Calculated properties

[DFT (PBEsol)] orthorhombic nickel germanide, (001) plane strained biaxially by -3.6%: volume = 12.8 Å³/atom [observed: unstrained NiGe (Pnma): volume 13.40 Å³/atom (diffraction)]
[SevenNet-0 (machine-learned potential)] Li5FBr4 (I4/mmm): volume = 20.2 Å³/atom